With PBEsol, we obtain for B20 NiSi in P213 a cell volume per atom of 11.2 Å³ per atom. In experiments on NiSi (Pnma), the volume is 12.10 Å³/atom (diffraction).
Calculations on Ga5AlP3As3 in Cm, #8 (uniaxial strain ε = +1% along [100]) with PET-OMat-S (machine-learned potential) yield a cell volume per atom of 22.4 Å³ per atom.
Calculations on Pb2WTeO8 in I-4, #82 with PBEsol yield a cell volume per atom of 14.8 Å³ per atom.
With r2SCAN+rVV10, we obtain for Pb2BiNbO6 in Pmm2, #25 a cell volume per atom of 16.6 Å³ per atom.
Calculations on Al3InP4 in P-43m, #215 ((001) in-plane biaxial strain of +1%) with SevenNet-l3i5 (machine-learned potential) yield a cell volume per atom of 22.4 Å³ per atom.
With MACE-MPA-0 (machine-learned potential), we obtain for AsNbO4 in P-4m2, #115 a cell volume per atom of 11.5 Å³ per atom.
Calculations on CuAl in P-6m2, #187 with PET-OMat-S (machine-learned potential) yield a cell volume per atom of 13.5 Å³ per atom. In the lab, CuAl (C2/m) shows a volume of 14.03 Å³/atom (diffraction).
With PET-MAD-S 1.6 (machine-learned potential), we obtain for rock-salt NbC in Fm-3m (+2.4% biaxial strain in the (001) plane) a cell volume per atom of 11.8 Å³ per atom. Experiment gives unstrained NbC (Fm-3m) a volume of 11.16 Å³/atom (diffraction).
Calculations on SiO2 in P6522, #179 with PBE yield a cell volume per atom of 18.4 Å³ per atom. Experiment gives SiO2 (P3221) a volume of 12.56 Å³/atom (diffraction).
Calculations on Cs2SnI6 in Fm-3m, #225 (uniaxial strain ε = +2% along [001]) with PBEsol yield a cell volume per atom of 43.0 Å³ per atom. Experiment gives unstrained Cs2SnI6 (Fm-3m) a volume of 43.67 Å³/atom (293 K, diffraction).
With PBE, we obtain for ilmenite-type ZnTiO3 in R-3 a cell volume per atom of 10.6 Å³ per atom.
Calculations on YGaAl2N4 in P2/m with PBEsol yield a cell volume per atom of 10.1 Å³ per atom.
With PBEsol, we obtain for RuCoNi2 in R-3m a cell volume per atom of 11.3 Å³ per atom.
With r2SCAN, we obtain for GeSi2 in P3m1 a cell volume per atom of 20.9 Å³ per atom.
Calculations on Ge2BiIn3Se8 in C222 with PBE yield a cell volume per atom of 26.4 Å³ per atom.
With PBEsol, we obtain for Ti3ZrSi8 in Cm a cell volume per atom of 14.6 Å³ per atom.